Calculated properties

hexagonal KSn2AsBr2 [P-6m2] by DFT-PBEsol → volume 29.9 Å³/atom
α-quartz germanium oxide, (0001)-plane biaxial strain: -1.2% by DFT-PBE → energy relative to the unstrained cell 1.233 meV/atom, mean in-plane stress, positive in tension -0.848 GPa
Ge5STe4 [Cm], -1.2% biaxial strain in the (001) plane by DFT-r2SCAN → hole mass (harmonic mean over directions) 0.237 m_e, energy relative to the unstrained cell 1.507 meV/atom, mean in-plane stress, positive in tension -0.716 GPa
cubic ordered KBr0.75Cl0.25 [Im-3m] by r2SCAN+D4 → mean electron effective mass 0.36 m_e
rhombohedral AuSbSSe [R3m] by PBE+D3(BJ) → density of states within about 0.2 eV of the Fermi level 0.695 states/eV per atom, mean Fermi velocity 4.133 10⁵ m/s
cubic LiZnAuSn intermetallic [F-43m], 1.5 GPa by optB86b-vdW → calculated band gap 0.00 eV
trigonal ordered SnS0.5Se1.5 [P-3m1] by PBE+D3(BJ) → volume 23.6 Å³/atom
BaRu2 [P6/mmm] by PET-OMat-S (machine-learned potential) → formation energy 0.44 eV/atom
anti-CdCl2-type cesium monoxide by r2SCAN+rVV10 (remark: doubtful: it includes the strain energy of another functional's geometry) → formation energy -1.21 eV/atom; vs experiment: formation enthalpy -346 kJ/mol (hexagonal, 298 K)
orthorhombic gadolinium silver germanide (Gd2AgGe3) [Fmmm] by PBE+U → formation energy -0.55 eV/atom
tetragonal AlNbO4 (aluminum orthoniobate) [I4_1/a] by DFT-PBE → calculated band gap 2.93 eV
B2 ScAl [Pm-3m], (111)-plane biaxial strain: +1.5% by DFT-PBEsol → lowest optical phonon at the zone centre (negative if imaginary) 271.5 cm⁻¹
Ni2AgAl [Fm-3m] by DFT (LDA) → density of states within about 0.2 eV of the Fermi level 0.550 states/eV per atom, mean Fermi velocity 5.479 10⁵ m/s
Na2CoGaO4 [C2/m] by DFT-PBEsol (remark: without LO-TO splitting) → highest zone-center phonon frequency 566 cm-1
orthorhombic ScCuOTe [Pmm2], biaxially strained by +3% in the (001) plane, cell otherwise fixed by DFT-HSE06 → calculated band gap 0.47 eV
rock-salt NaBr [Fm-3m], -3.6% biaxial strain in the (001) plane by AM05 → hole mass (harmonic mean over directions) 0.969 m_e, energy relative to the unstrained cell 12.83 meV/atom, mean in-plane stress, positive in tension -2.042 GPa
tetragonal AgCoAl intermetallic [I4mm], (001)-plane biaxial strain: +4.5% by revPBE → density of states within about 0.2 eV of the Fermi level 0.514 states/eV per atom
tetragonal WAl3 intermetallic [I4/mmm] by DFT (LDA) → volume 14.6 Å³/atom
rhombohedral RuPt intermetallic [R-3m], (0001)-plane biaxial strain: -0.5% by DFT-PBEsol → volume 14.1 Å³/atom
trigonal ordered Mg0.25Cd0.25Zn0.5O [P3m1], P3m1-type order, 30% pairs of dissimilar atoms by MACE-MPA-0 (machine-learned potential) → formation energy -1.74 eV/atom
hexagonal hafnium diboride by rev-vdW-DF2 → volume 9.9 Å³/atom; vs experiment: volume 9.90 Å³/atom (diffraction)
GeSe (germanium(II) selenide), two-dimensional (2D) nanosheet by HSE06@PBE (remark: doubtful) → ionization energy 6.52 eV
monoclinic ordered GaP0.25As0.5Sb0.25 [Pm], (100)-plane biaxial strain: -0.5% by PET-OMat-S (machine-learned potential) → volume 24.4 Å³/atom
monoclinic Sb4PO4Cl [C2/m] by DFT-PBE → mean distance from the Sb site to its first shell of neighbours 2.252 Å
LiBiTi2O6 [P4/mmm] by DFT-PBE → formation energy -2.34 eV/atom
Cs2SiF6 [Fm-3m], +2% uniaxial strain along [111] by r2SCAN+D3(BJ) → lowest optical phonon at the zone centre (negative if imaginary) 66.06 cm⁻¹, mean electronic relative permittivity 1.981, long-wavelength refractive index (mean over directions) 1.408, birefringence (extraordinary less ordinary index) 0.000; vs experiment: unstrained Cs2SiF6 (Fm-3m): refractive index 1.38 (at 589.3 nm)
beta-trisilicon tetranitride, initial structure: P63 by revPBE+D3(BJ) → energy relative to the P63/m structure 0.00 meV/atom
orthorhombic NiCu7 intermetallic [Cmmm] by MACE-MPA-0 (machine-learned potential) → volume 11.9 Å³/atom
Zn2GaIn3O8 [R-3m], +1.2% biaxial strain in the (0001) plane by DFT-r2SCAN → lattice constant a 6.326 Å, lattice constant c 14.98 Å, density 6.456 g/cm³, mean distance to the nearest neighbour 2.050 Å, shortest distance from Zn to its first shell of neighbours 1.965 Å, longest distance from Zn to its first shell of neighbours 2.065 Å
monoclinic InSe [C2/m] by optB88-vdW → lowest optical phonon at the zone centre (negative if imaginary) 53.52 cm⁻¹
MgCd2ZnSe4 [Amm2], -2.4% uniaxial strain along [100] by DFT-PBEsol → energy relative to the unstrained cell 2.543 meV/atom, uniaxial stress, positive in tension -1.236 GPa
tetragonal Ti5SiN8 [I-4], +1% uniaxial deformation along [100] by DFT-PBE → calculated band gap 1.12 eV